[MS-B86bl] ordered Hf1.5Zr0.5GaC (P3m1): density of states within about 0.2 eV of the Fermi level = 0.298 states/eV per atom
[PET-MAD-S 1.6 (machine-learned potential)] AgBF4 (Cmcm): energy of formation = -2.52 eV per atom
[r2SCAN+SOC] PS2Se2Tl (P1): energy of formation = -0.24 eV per atom
[PET-MAD-S 1.6 (machine-learned potential)] InGa2AsSb2 (Cm) (remark: without LO-TO splitting): top optical phonon = 243 cm⁻¹
[PET-OMAD-S+D3(BJ) (machine-learned potential)] MoRe2S5Se (Cm): lowest optical phonon at the zone centre (negative if imaginary) = 90.01 cm⁻¹
[DFT-PBEsol] cubic CaF6Zr, (001) biaxial strain, ε = +1.6%: volume = 19.8 Å³ per atom
[rMS-RPBEl] HfSi2 (P6222): volume = 16.0 Å³ per atom [expt.: HfSi2 (Cmcm): volume 16.23 Å³/atom (diffraction)]
[r2SCAN+SOC] BInZr3 (Pm-3m): energy of formation = -0.51 eV per atom
[hybrid DFT (HSE06)] MgPbSSe (I41md): mean electron mass = 0.20 electron masses
[DFT (r2SCAN)] As3Ga3InN (Amm2): lowest optical phonon at the zone centre (negative if imaginary) = 23.05 cm⁻¹
[r2SCAN+D3(BJ)] STeW (R3m): theoretical smallest direct gap = 1.663 eV
[DFT (LDA)] gray antimony (Sb): lowest optical phonon at the zone centre (negative if imaginary) = 101.8 cm⁻¹